compound & symmetry & functional & atomic volume [Å³ per atom] & experiment \\
\hline
WMoS$_2$Se$_2$ & Cm, #8 & MACE-MPA-0+D3(BJ) (machine-learned potential) & 18.8 & - \\
MgZn3O4 & P3m1 & DFT (PBEsol) & 11.8 & - \\
PtCu$_5$ & P$\bar{3}$m1, #164 & MEAM (force field) & 12.6 & - \\
Pd$_5$PtGe$_3$ & Amm2, #38 & DFT-LDA & 14.5 & - \\
Ti$_2$WSi$_6$ & C2/m, #12 & PET-MAD-S 1.6 (machine-learned potential) & 13.7 & - \\
ordered HgS$_{0.5}$Se$_{0.5}$ & P3m1, #156 & DFT (PBE) & 28.9 & - \\
cuprite Cu$_2$O & - & SevenNet-l3i5+D3(BJ) (machine-learned potential) & 12.6 & volume = 12.97 Å³/atom (diffraction) \\
HfWFe$_4$ & P6$_3$mc, #186 & PET-OMat-S (machine-learned potential) & 13.0 & - \\
InGa$_2$AlP$_4$ & Pm, #6 & DFT (PBE) & 22.2 & - \\
KYO$_2$ & R$\bar{3}$m, #166 & DFT (PBEsol) & 15.7 & - \\
Hf$_2$GeSi$_3$N$_8$ & Cm, #8 & DFT (PBEsol) & 10.5 & - \\
B2 HfCo & - & PET-OMat-S (machine-learned potential) & 15.7 & volume = 15.84 Å³/atom (diffraction) \\
Sc$_4$PdPtCd$_2$Zn$_4$ & Cm, #8 & PET-OMAD-S (machine-learned potential) & 17.3 & - \\
Hf$_2$Pd & I4/mmm, #139 & CHGNet 0.3.0 (machine-learned potential) & 19.6 & volume = 19.48 Å³/atom (diffraction) \\
Hf$_4$ZrTi$_3$S$_{16}$ & P$\bar{3}$m1, #164 & PBE+D3(BJ) & 20.4 & - \\
B4PN3 & P-43m & GFN1-xTB (tight binding) & 7.4 & - \\
GeHfSiN$_4$ & P2$_1$/m, #11 & PET-MAD-S 1.6+D3(BJ) (machine-learned potential) & 12.8 & - \\
tetragonal BaTiO$_3$ & P4mm, #99 & SevenNet-0+D3(BJ) (machine-learned potential) & 13.1 & volume = 12.81 Å³/atom (298 K, diffraction) \\
testibiopalladite (PdSbTe) & - & r2SCAN meta-GGA & 24.1 & volume = 23.27 Å³/atom (diffraction) \\
GeC2Si7 & Cm & DFT (PBE) & 16.1 & - \\
AgCu & R$\bar{3}$m, #166 & DFT (PBEsol) & 14.2 & - \\
BaHf3O6 & R3m & DFT (PBE) & 13.6 & - \\
O3-NaScO$_2$ & - & PET-OMat-S (machine-learned potential) & 12.0 & volume = 11.77 Å³/atom (diffraction) \\
In$_2$AlSb$_3$ & P3m1, #156 & PET-OMAD-S (machine-learned potential) & 32.6 & - \\